Calculated properties

Crystal; Space group; Theory; Cell volume per atom [Å³ per atom]; experiment
ZnSbF5; P21/c; r2SCAN meta-GGA; 13.9; -
RuGe2; C2/m; r2SCAN meta-GGA; 16.0; -
SnHf₄Te₅; C2/m; r2SCAN+rVV10; 28.1; -
GdRhSi3; I4mm; r2SCAN meta-GGA; 17.0; -
UAu₂KI₈; P1̄; r2SCAN+rVV10; 40.5; -
Pd₂NaS₃; P3̄m1; r2SCAN meta-GGA; 20.4; -
AgCu₅P; P4/mmm; r2SCAN meta-GGA; 13.2; -
Hg₂RbCl₅; P2₁/m; r2SCAN+rVV10; 28.5; -
Mn₂K₃Br₅Cl₂; I4/mmm; r2SCAN+U+rVV10; 30.2; -
RbCd2PuCl8; P-1; r2SCAN+rVV10; 29.1; -
C₁₀H₁₃ClN₃O₃P; P1̄; r2SCAN+rVV10; 9.9; -
ordered Rb₁.₅Na₀.₅SeO₃; P3̄m1; r2SCAN meta-GGA; 19.3; -
CaCu5-type YFe5; P6/mmm; r2SCAN meta-GGA; 15.0; volume 13.90 Å³/atom (diffraction)
IrTa; P2₁/m; r2SCAN meta-GGA; 16.1; IrTa (Pmma): volume 15.47 Å³/atom (diffraction)
Sn₂Fe₂La₂C; C2/m; r2SCAN meta-GGA; 21.6; -
Al₄AuCo₃; P4/mmm; r2SCAN meta-GGA; 12.7; -
HfZr2Ni3PdAs4; Pm; r2SCAN meta-GGA; 16.6; -
La₃Ge; Pnma; r2SCAN meta-GGA; 33.5; -
Co₂Ba₂Ge₂C; P1̄; r2SCAN meta-GGA; 21.7; -
Sr₄Li₂Si₄ON₈; P4/mnc; r2SCAN meta-GGA; 12.7; -
Na₃PuO₆H₂; Fdd2; r2SCAN meta-GGA; 12.5; -
SnAu₂Ag₄; C2/m; r2SCAN meta-GGA; 18.7; -
C₁₆H₁₂BrNO₂; P1̄; r2SCAN+rVV10; 9.9; -
Sn₂Ni₉Fe; P4/mmm; r2SCAN meta-GGA; 12.0; -